Simulation summary

At the DFT-PBEsol level, TiPO4 (space group Cmcm, no. 63) (+0.5% (010) biaxial strain) shows a length of lattice vector a of 5.509 Å, a lattice constant b of 7.998 Å, a lattice constant c of 5.850 Å, a density of 3.681 g/cm^3, an average nearest-neighbor distance ⟨dNN⟩ of 1.620 Å and a shortest O nearest-neighbour distance of 1.535 Å. Experiment gives TiPO4 (Cmcm) a = 5.298, b = 7.911, c = 6.347 Å (X-ray diffraction, on the paper's own axes). At the PBE+U level, Pb3CoNb2O9 (space group Cm, no. 8) shows a net magnetization of 0.20 Bohr magnetons per atom. At the DFT-r2SCAN level, RbKMn2F8 (space group C2/m, no. 12) shows a net magnetization of 0.33 Bohr magnetons per atom. At the DFT-PBE level, rock-salt NaF (space group Fm-3m, no. 225) (+2% uniaxial strain parallel to [110]) shows a strain energy of 0.968 meV per atom and a uniaxial stress (+ tensile, − compressive) of 1.358 GPa. At the DFT (LDA) level, TlInS3 (space group R3m) (remark: without LO-TO splitting) shows a highest Γ-point phonon frequency of 270 cm-1. At the DFT-PBE level, Ga2AlP3 (space group Imm2) (+6.75% shear strain between [001] and [100]) shows a strain energy of 18.63 meV per atom and a shearing stress of 4.229 GPa. At the PET-OMat-S+D3(BJ) (machine-learned potential) level, In4Ga4S3Se5 (space group P3m1, no. 156) shows a lowest zone-center optical phonon frequency (negative if imaginary) of 12.12 cm-1. According to DFT-PBE, Al3AsSb2 (space group Imm2, no. 44) (-1% (001) biaxial strain) has a longest Sb–X distance (X = first-shell neighbor) of 2.685 Å and a strain perpendicular to the (001) plane of 0.942 %. According to revPBE, Na2YAuCl6 (space group Fm-3m, no. 225) has an E_form of -1.64 eV/atom. According to SevenNet-l3i5 (machine-learned potential), InNi3 (space group I4/mmm, no. 139) (remark: without LO-TO splitting) has a highest Γ-point phonon frequency of 239 cm-1. At the MACE-MPA-0 (machine-learned potential) level, PdNi3Ge2Si2 (space group Pm) shows a Hill-averaged shear modulus GH of 58.09 GPa and a polycrystalline Young's modulus (Hill) of 153.1 GPa. According to DFT (LDA), a 2D form of Bi3SbSe3Te3 has a CBM depth below vacuum of 5.20 eV. According to vdW-DF-cx, SnGeSb2Te5 (space group R3m, no. 160) (remark: doubtful: it includes the strain energy of another functional's geometry) has an E_form of -0.15 eV/atom. According to DFT-PBEsol, Ti2ZnSn (space group Pmmm, no. 47) (pressurized to 4.5 GPa) (remark: without LO-TO splitting) has a highest Γ-point phonon frequency of 283 cm-1. According to DFT-PBE, Ru2CoAl3 (space group Pmmm) has a Hill-averaged shear modulus GH of 107.8 GPa and a polycrystalline Young's modulus (Hill) of 272.8 GPa. At the AM05 level, K2ClBr (space group R-3m) shows a V/N of 34.4 Å³/atom. According to DFT-r2SCAN, Hf3Nb2N5 (space group R-3m) has a V/N of 11.2 Å³/atom. At the DFT-r2SCAN level, AuPd3 (space group Pm-3m, no. 221) (in the unit cell of AuCu3) shows a lowest zone-center optical phonon frequency (negative if imaginary) of 179.6 cm-1. According to PBEsol+D3(BJ), ZnC2Se2 (space group Pc) has a theoretical electronic band gap of 0.00 eV. At the GFN1-xTB (tight binding) level, Ga3AlP4 (space group Amm2, no. 38) (-1.5% (001) biaxial strain) shows a V/N of 21.9 Å³/atom. At the PBEsol+D3 level, Al6P3As2Sb (space group Cm) shows a theoretical Eg^dir of 0.746 eV. According to DFT-PBEsol, Na3LiS4 (space group P-3m1, no. 164) (-1.2% (0001) biaxial strain) has an average electron effective mass of 0.56 m0. At the DFT (LDA) level, Ge3C (space group C2/m) (-2% biaxial strain in the (010) plane) shows a near-Fermi-level density of states (DOS, window half-width ≈ 0.2 eV) of 0.062 states/eV per atom. According to revPBE, a 2D form of WS2 (biaxially strained in plane by +3%) has a strain energy of 26.51 meV per atom and an avg. in-plane σ2D (tension > 0) of 4.600 N/m.